Calculated properties

At the DFT-HSE06 level, a sheet of InGaSe2 (remark: doubtful) shows an electron affinity of 3.96 eV.
At the SevenNet-l3i5 (machine-learned potential) level, In2Ga3Sb5 (R3m) shows a second-order elastic constant C<sub>44</sub> of 13.02 GPa.
According to DFT-PBEsol, B2 AgMg (Pm-3m) (-1.5% biaxial strain in the (001) plane) has a density of states within about 0.2 eV of the Fermi energy of 0.282 states/eV per atom and a mean magnitude of the group velocity on the Fermi surface of 12.60 10⁵ m/s.
At the DFT-PBEsol level, rhombohedral Ni<sub>2</sub>AgSb (R-3m) (at 4.5 GPa) shows a volume of 14.2 Å3/atom.
At the DFT-r2SCAN level, hexagonal ZnHgS<sub>2</sub> (P6<sub>3</sub>mc) (+1.5% uniaxial strain along [1-100]) shows a volume of 22.8 Å3/atom.
According to PET-MAD-S 1.6 (machine-learned potential), rutile-type BeF<sub>2</sub> (P4<sub>2</sub>/mnm) has a volume of 7.4 Å3/atom. As measured, BeF2 (P6222) has a volume of 12.43 Å³/atom (diffraction).
According to PBE+U, tetragonal perovskite TiBaO<sub>3</sub> has a volume of 13.4 Å3/atom. Measurements on it find a volume of 12.81 Å³/atom (298 K, diffraction).
At the DFT-PBE level, HTT CuLa<sub>2</sub>O<sub>4</sub> (+1% biaxial strain in the (001) plane) shows an energy relative to the unstrained structure of 1.755 meV per atom and a half-trace of the in-plane stress tensor (compression negative) of 2.223 GPa.
According to revTPSS, rhombohedral Nb<sub>2</sub>Si<sub>3</sub>C<sub>5</sub> (R3m) (-2% uniaxial strain along [0001]) has a density of states within about 0.2 eV of the Fermi energy of 0.315 states/eV per atom.
At the PET-OMAD-S (machine-learned potential) level, NaAg2SbTe4 (I-42m) (remark: without LO-TO splitting) shows a highest Γ-point phonon frequency of 179 cm⁻¹.
According to PW91, Rb2WHgF6 (Fm-3m) (remark: doubtful: it includes the strain energy of another functional's geometry) has a ΔH<sub>f</sub> of -2.22 eV atom⁻¹.
According to DFT (LDA), tetragonal NbSnPb<sub>2</sub>O<sub>6</sub> (P4/mmm) (at 15 GPa) has a cell parameter a of 3.941 Å, a lattice constant c of 7.877 Å, a ρ of 9.797 g/cm^3, a mean nearest-neighbor separation of 2.125 Å, a minimum first-shell distance around O of 1.949 Å and a distance from O to its farthest first-shell neighbor of 1.990 Å.
According to DFT-PBE, monoclinic In<sub>2</sub>Si<sub>2</sub>O<sub>7</sub> (C2/m) (+0.75% biaxial strain in the (100) plane) has an effective mass of electrons of 0.35 m_e.
At the DFT (LDA) level, tetragonal Cd<sub>2</sub>SSe (P4/mmm) shows a mean magnitude of the group velocity on the Fermi surface of 4.007 10⁵ m/s.
According to DFT-r2SCAN, tetragonal Hf<sub>4</sub>Sr<sub>2</sub>PbBaO<sub>12</sub> (I4/mmm) (-0.5% biaxial strain in the (001) plane) has an energy relative to the unstrained structure of 0.842 meV per atom and a half-trace of the in-plane stress tensor (compression negative) of -2.110 GPa.
At the PBE+D3 level, rhombohedral In<sub>3</sub>BP<sub>2</sub>As<sub>2</sub> (R3m) (remark: doubtful: it includes the strain energy of another functional's geometry) shows a ΔH<sub>f</sub> of 0.01 eV atom⁻¹.